Computed values

crystal & space group & case & method & remark & formation energy [eV per atom] & experiment \\
\hline
orthorhombic Y3Si (yttrium silicide) & Pnma, orthorhombic & - & mBEEF & doubtful: it includes the strain energy of another functional's geometry & -0.5 & - \\
Ba5SrLa2In8 & I4/mmm & - & PBEsol & - & -0.5 & - \\
monoclinic TaSn3S8 (tantalum tin sulfide) & C2/m, monoclinic & - & r²SCAN & doubtful: it includes the strain energy of another functional's geometry & -0.7 & - \\
In5GaSe3S3 & Cm & sheet, 1 layer & rVV10 & - & -0.5 & - \\
rhombohedral Mg-Y-Au-Zn compound MgYAu4Zn2 & R-3m, rhombohedral & - & MACE-MPA-0 (machine-learned potential) & - & -0.5 & - \\
tetragonal ZrTi2Nb2N5 (zirconium titanium niobium nitride) & I4mm, tetragonal & - & PBEsol & - & -1.6 & - \\
tetragonal Pb4CdS5 (lead cadmium sulfide) & I4/m, tetragonal & - & r2SCAN+rVV10 & - & -0.7 & - \\
orthorhombic Cu3BiSe4 (copper bismuth selenide) & Pmn21, orthorhombic & - & SevenNet-l3i5 (machine-learned potential) & - & -0.2 & - \\
Cs5AuBr4 & I4/mmm & - & AM05 & doubtful: it includes the strain energy of another functional's geometry & -1.7 & - \\
orthorhombic MgSbAs & Cmc21, orthorhombic & - & PET-OMAD-S (machine-learned potential) & - & -0.2 & - \\
V3W2Mo3 & Immm & - & LDA & doubtful: it includes the strain energy of another functional's geometry & -0.1 & - \\
CrAu8Ag2 & P-1 & - & rMS-RPBEl & not the ground state; doubtful: it includes the strain energy of another functional's geometry & 0.0 & - \\
monoclinic Mo3S3SeTe2 & Cm, monoclinic & isolated sheet, 1L & r2SCAN+rVV10 & doubtful: it includes the strain energy of another functional's geometry & -0.6 & - \\
monoclinic Zr2Ta2WC5 (zirconium tantalum tungsten carbide) & C2/m, monoclinic & - & r²SCAN & - & -0.7 & - \\
tetragonal Rh-Ag-Zn compound RhAg3Zn4 & P4/mmm, tetragonal & - & PBEsol & - & -0.2 & - \\
orthorhombic CsNpCuS3 (cesium neptunium copper sulfide) & Cmcm, orthorhombic & - & r²SCAN & doubtful: it includes the strain energy of another functional's geometry & -1.6 & - \\
orthorhombic Nb-Ru-Pd compound Nb5Ru6Pd & Immm, orthorhombic & - & PET-OMAD-S (machine-learned potential) & - & -0.2 & - \\
tetragonal La2Pt2Pd4B (lanthanum platinum palladium boride) & I4/mmm, tetragonal & - & MACE-MPA-0 (machine-learned potential) & - & -0.8 & - \\
monoclinic Ta2WGe3Si3 & C2, monoclinic & - & OFR2 & doubtful: it includes the strain energy of another functional's geometry & -0.2 & - \\
monoclinic HfMoSn3Se10 (hafnium molybdenum tin selenide) & Cm, monoclinic & - & vdW-DF-cx & doubtful: it includes the strain energy of another functional's geometry & -0.5 & - \\
rhombohedral CrSb3Se8 & R-3m, rhombohedral & - & r2SCAN+rVV10 & - & -0.3 & - \\
HfTaSe2Te2 & Cm & sheet, 1 layer & r²SCAN & doubtful: it includes the strain energy of another functional's geometry & -0.9 & - \\
monoclinic lanthanum diantimonide & P21/c, monoclinic & - & r²SCAN & doubtful: it includes the strain energy of another functional's geometry & -1.0 & LaSb2 (Cmce): formation enthalpy -276 kJ/mol (300 K, direct-reaction isoperibol calorimetry) \\
monoclinic CuSn2GaO4 (copper tin gallium oxide) & C2/m, monoclinic & - & r²SCAN & - & -1.4 & - \\
monoclinic BaCaRu3O10 (barium calcium ruthenium oxide) & Cm, monoclinic & - & GAM & doubtful: it includes the strain energy of another functional's geometry & -1.1 & - \\
orthorhombic B3AlNAs3 & Amm2, orthorhombic & - & HSE06 & - & -0.2 & - \\
tetragonal Ti-Mn-Fe compound Ti2MnFe & P4/mmm, tetragonal & - & SevenNet-0 (machine-learned potential) & - & -0.4 & - \\
orthorhombic GaAl2As3 (gallium aluminum arsenide) & Pmn21, orthorhombic & - & PBEsol & - & -0.4 & - \\
Rb2MnHgCl6 & R-3 & - & PBEsol & not the ground state & -1.3 & - \\
monoclinic Ti-Ta-W-Mo compound Ti2TaW2Mo4 & C2/m, monoclinic & - & MACE-MPA-0 (machine-learned potential) & - & -0.1 & - \\
monoclinic ordered Sr0.75Ca0.25O3 & C2, monoclinic & - & r²SCAN & - & -1.6 & - \\
tetragonal MnCoTe2 (manganese cobalt telluride) & P-4m2, tetragonal & isolated sheet, 1L & HSE06 & doubtful: it includes the strain energy of another functional's geometry & -0.2 & - \\